DFT results

| Crystal | Space group | Case | Method | Remark | Result | experimental value |
|---|---|---|---|---|---|---|
| ZnPd3Cu2 | P-3m1 | - | GGA-PBEsol | - | theoretical band gap 0.00 eV | - |
| Nb2Co2SiGe | P21/m | 2 + 2 superlattice | MACE-MPA-0 (machine-learned potential) | - | shear modulus (Hill average) 101.1 GPa; Young's modulus (Hill average) 264.4 GPa; highest zone-centre vibration of the computed cell 417.0 cm⁻¹; Poisson's ratio (Hill average) 0.307; longitudinal speed of sound in a polycrystal 6.710 km/s; transverse speed of sound in a polycrystal 3.541 km/s | - |
| TiCo2Rh | P4/mmm | - | HSE | doubtful: it includes the strain energy of another functional's geometry | energy of formation -0.10 eV/atom | - |
| AlGa₂Ir₂LaY | Cm | (1,1) superlattice | HSE | - | theoretical band gap 0.00 eV | - |
| FeGe₃La | I4mm | - | PBEsol+DMFT | - | largest lasting moment of a d shell in the paramagnet 0.248 μB; largest instantaneous moment of a d shell 1.708 μB; mass enhancement of the quasiparticles 1.257 | - |
| KInAs | C2/m | - | PBE0 | - | theoretical band gap 1.45 eV | - |
| D03 Fe3Ga | Fm-3m | - | LDA (VWN) | - | density of states within about 0.4 eV of the Fermi level 1.089 states/eV per atom; spin polarisation near the Fermi level -15.21 %; largest spin moment on one atom 2.350 μB | ordered moment 1.7 μB (for Fe) |
| CMgZn | P4/mmm | (2,2) superlattice | HSE | - | volume 12.3 Å³/atom | - |